First-principles data

Compound & Space group & Case & Theory & Remark & Result & lab value \\
\hline
Ca₂RhPt₃ & R-3m & - & MACE-MPA-0 (machine-learned potential) & - & bulk elastic modulus 122 GPa & - \\
Co₂NiCu₃Sn₂ & Pm & - & PBEsol & - & calculated energy band gap 0.0 eV & - \\
In₄Bi & P-3m1 & - & MACE-MPA-0 (machine-learned potential) & - & formation enthalpy 0.0 eV/atom & - \\
MnAlSi & Pnma & - & r2SCAN+rVV10 & - & hole conductivity effective mass (directional harmonic mean) 1.136 m_0 & - \\
ZrRuFeGe & F-43m & - & B1WC & - & calculated energy band gap 1.2 eV & - \\
Cs₂ThBr₆ & Fm-3m & with the lattice vectors of Cs₂ThI₆ & HSE06 & - & calculated energy band gap 5.4 eV & - \\
Mn₁₃Co₂ & C2/m & 7.5 GPa & PBEsol & doubtful & cell volume per atom 10 Å^3/atom & - \\
layered perovskite Ca₃Ti₂O₇ & - & 20 GPa & PET-OMAD-S (machine-learned potential) & - & cell volume per atom 11 Å^3/atom & - \\
post-perovskite Fe₂O₃ & Cmcm & (001)-plane biaxial strain: -2.4% & MACE-MPA-0 (machine-learned potential) & - & strain energy Es 12.42 meV atom⁻¹; mean biaxial stress (tension positive) -8.297 GPa & - \\
KBi2 & Fd-3m & - & LDA & doubtful: it includes the strain energy of another functional's geometry & formation enthalpy -0.4 eV/atom & - \\
1T'-TaTe₂ & - & 3 GPa & r2SCAN+D3(BJ) & - & cell volume per atom 25 Å^3/atom & TaTe2 (C2/m) at ambient pressure: volume 26.32 Å³/atom (diffraction) \\
BaNiF₆ & R-3m & (0001)-plane biaxial strain: +3% & DD-r2SCANH & - & calculated energy band gap 6.1 eV & - \\